{"compound": "monoclinic CaMoSiO₅", "space_group": "C2/c", "system": "Si-site In (In_Si), 1/4 substitution", "method": "DFT-r2SCAN", "calculated widest gap near the Fermi level [eV]": 1.898, "calculated gap between filled and empty levels [eV]": 0.133}
{"compound": "trigonal ordered Rb₀.₅K₀.₅SnBi", "space_group": "P3m1", "method": "HISS", "calculated widest gap near the Fermi level [eV]": 0.266, "calculated gap between filled and empty levels [eV]": 0.266}
{"compound": "orthorhombic Si₆C₅Ge", "space_group": "C222", "system": "neutral C monovacancy (V_C) (site 2 of 3), 72 atoms/cell", "method": "DFT-HSE06", "calculated widest gap near the Fermi level [eV]": 0.668, "calculated gap between filled and empty levels [eV]": 0.668}
{"compound": "monoclinic WAlO₄", "space_group": "C2/m", "system": "O-site Br (Br_O) (site 2 of 3), 1/24 substitution", "method": "DFT-HSE06", "remark": "doubtful: two programs disagree under PBEsol", "calculated widest gap near the Fermi level [eV]": 1.078, "net spin moment of the cell [μB]": 1}
{"compound": "cubic Ca₃SbBr₃", "space_group": "Pm-3m", "system": "Sb-site Sn (Sn_Sb), 1/4 substitution", "method": "SCAN0", "calculated widest gap near the Fermi level [eV]": 2.341, "calculated gap between filled and empty levels [eV]": 0.000}
{"compound": "tetragonal CsK₂PdF₅", "space_group": "P4/mbm", "method": "DFT-HSE06", "calculated widest gap near the Fermi level [eV]": 4.729, "calculated gap between filled and empty levels [eV]": 4.729}
{"compound": "hexagonal ZnTe", "space_group": "P6₄22", "system": "Te-site Br (Br_Te), 1/12 substitution", "experiment": "undoped ZnTe (F-43m): band gap = 2.39 eV (2 K)", "method": "DFT-HSE06", "calculated widest gap near the Fermi level [eV]": 1.355, "calculated gap between filled and empty levels [eV]": 0.000}
{"compound": "rhombohedral La₂YAlO₆", "space_group": "R-3", "system": "Y-site Ca (Ca_Y), 1/4 substitution", "method": "DFT-PBEsol", "calculated widest gap near the Fermi level [eV]": 4.350, "calculated gap between filled and empty levels [eV]": 0.000}
{"compound": "orthorhombic KB₂TaO₆", "space_group": "Pmn2₁", "system": "neutral B monovacancy (V_B), 40 atoms/cell", "method": "DD-r2SCANH", "remark": "doubtful", "calculated widest gap near the Fermi level [eV]": 3.656}
{"compound": "orthorhombic BaYAgTe₃", "space_group": "Cmcm", "system": "Te-site Sb (Sb_Te) (3-fold site), 1/18 substitution", "method": "DFT-PBEsol", "calculated widest gap near the Fermi level [eV]": 0.431, "calculated gap between filled and empty levels [eV]": 0.000}
{"compound": "rhombohedral ordered Sc₀.₆In₀.₂Ga₀.₂N", "space_group": "R3m", "method": "DFT-HSE06", "calculated widest gap near the Fermi level [eV]": 1.727, "calculated gap between filled and empty levels [eV]": 1.727}
{"compound": "triclinic ZrS₂I₂", "space_group": "P-1", "method": "GW (G0W0@r2SCAN)", "calculated widest gap near the Fermi level [eV]": 2.454, "calculated gap between filled and empty levels [eV]": 2.454}
{"compound": "orthorhombic InAl₅P₆", "space_group": "C222", "system": "neutral In interstitial (Inᵢ), 24 atoms/cell", "method": "WC", "calculated widest gap near the Fermi level [eV]": 0.377, "calculated gap between filled and empty levels [eV]": 0.000}
{"compound": "BaZrGeO5", "space_group": "C2/c", "method": "r2SCANh", "calculated widest gap near the Fermi level [eV]": 5.123, "calculated gap between filled and empty levels [eV]": 5.123}
{"compound": "SrSiO3", "space_group": "Pm-3m", "system": "neutral Sr-on-Si antisite, 40-atom cell", "method": "DFT-HSE06", "remark": "doubtful: the moment doesn't fit the electron count, so bands are partly filled on this k-mesh", "calculated widest gap near the Fermi level [eV]": 6.693, "calculated gap between filled and empty levels [eV]": 0.000, "net spin moment of the cell [μB]": 0.500, "largest spin moment on one atom [μB]": 0.049}
{"compound": "monoclinic ordered Mg₀.₅Zn₀.₅O", "space_group": "P2/m", "system": "O-site Se (Se_O) (next to 4 Mg and 2 Zn), 1/16 substitution", "experiment": "Mg0.5Zn0.5O (alloy): band gap = 4.5 eV (film)", "method": "DD-r2SCANH", "calculated widest gap near the Fermi level [eV]": 3.880, "calculated gap between filled and empty levels [eV]": 3.880}
{"compound": "NbVO5", "space_group": "Pnma", "system": "Br substituting for O (site 3 of 4), 1 in 20", "method": "DFT-PBEsol", "calculated widest gap near the Fermi level [eV]": 1.949, "calculated gap between filled and empty levels [eV]": 0.000}
{"compound": "tetragonal Al₂B₃N₅", "space_group": "I-4m2", "system": "B-site Si (Si_B) (site 2 of 2), 6.67% Si-doped", "method": "DFT-HSE06", "calculated widest gap near the Fermi level [eV]": 3.574, "calculated gap between filled and empty levels [eV]": 0.000}
{"compound": "orthorhombic BaAu₂P₄", "space_group": "Fddd", "system": "P-site Sn (Sn_P), 1/16 substitution", "method": "DFT-HSE06", "calculated widest gap near the Fermi level [eV]": 0.247, "calculated gap between filled and empty levels [eV]": 0.000}
{"compound": "tetragonal ordered Sn₀.₅Ge₂Si₀.₅N₄", "space_group": "I-4", "method": "DD-RSH-CAM", "calculated widest gap near the Fermi level [eV]": 3.797, "calculated gap between filled and empty levels [eV]": 3.797}
{"compound": "NiAs-type BaO", "experiment": "BaO (Fm-3m): band gap = 4.2 eV (single crystal)", "method": "DD-r2SCANH", "calculated widest gap near the Fermi level [eV]": 4.704, "calculated gap between filled and empty levels [eV]": 4.704}
{"compound": "hexagonal AgAlO₂", "space_group": "P6₃/mmc", "experiment": "AgAlO2 (β, cristobalite type): band gap = 2.83 eV", "method": "DFT-HSE06", "calculated widest gap near the Fermi level [eV]": 2.884, "calculated gap between filled and empty levels [eV]": 2.884}
{"compound": "trigonal Al₃P₂As", "space_group": "P3m1", "system": "As-site Si (Si_As), 1/4 substitution", "method": "DFT-r2SCAN", "remark": "doubtful: the moment doesn't fit the electron count, so bands are partly filled on this k-mesh", "calculated widest gap near the Fermi level [eV]": 0.950, "calculated gap between filled and empty levels [eV]": 0.000}
{"compound": "monoclinic AgInSe₂O₈", "space_group": "C2/m", "method": "PBE0", "calculated widest gap near the Fermi level [eV]": 3.813, "calculated gap between filled and empty levels [eV]": 3.813}
{"compound": "tetragonal Sr₂ZnWO₆", "space_group": "I4/m", "method": "DFT-HSE06", "calculated widest gap near the Fermi level [eV]": 4.708, "calculated gap between filled and empty levels [eV]": 4.708}
{"compound": "trigonal BeZn₂Se₂Te", "space_group": "P3m1", "system": "neutral antisite Zn on the Te sublattice (Zn_Te), 24 atoms/cell", "method": "DD-r2SCANH", "calculated widest gap near the Fermi level [eV]": 1.893}
{"compound": "Sc6InN7", "space_group": "R-3", "system": "neutral O interstitial, 28-atom cell", "method": "HLE16", "calculated widest gap near the Fermi level [eV]": 1.372, "calculated gap between filled and empty levels [eV]": 1.372}
{"compound": "orthorhombic MgScAlO₄", "space_group": "Imma", "system": "neutral F interstitial defect (Fᵢ), 28 atoms/cell", "method": "DFT (LDA)", "remark": "doubtful", "calculated widest gap near the Fermi level [eV]": 1.910}
{"compound": "CsPSSe2", "space_group": "Immm", "system": "Cl substituting for Se, 1 in 16", "method": "DFT-HSE06", "calculated widest gap near the Fermi level [eV]": 1.425, "calculated gap between filled and empty levels [eV]": 0.000}
{"compound": "SrV2O5", "space_group": "Pmmn", "method": "HISS", "remark": "doubtful", "calculated widest gap near the Fermi level [eV]": 4.670}
{"compound": "monoclinic GeNO₂", "space_group": "Pm", "system": "neutral N monovacancy (V_N) (site 1 of 2), 32 atoms/cell", "method": "r2SCAN+rVV10", "calculated widest gap near the Fermi level [eV]": 3.826, "calculated gap between filled and empty levels [eV]": 3.826}
{"compound": "Ag2CdGeS4", "space_group": "Pna21", "system": "Sn substituting for Ge, 1 in 4", "experiment": "undoped Ag2CdGeS4 (orthorhombic, Pna2_1, Pna21): band gap = 2.32 eV", "method": "r2SCAN+rVV10", "calculated widest gap near the Fermi level [eV]": 1.181, "calculated gap between filled and empty levels [eV]": 1.181}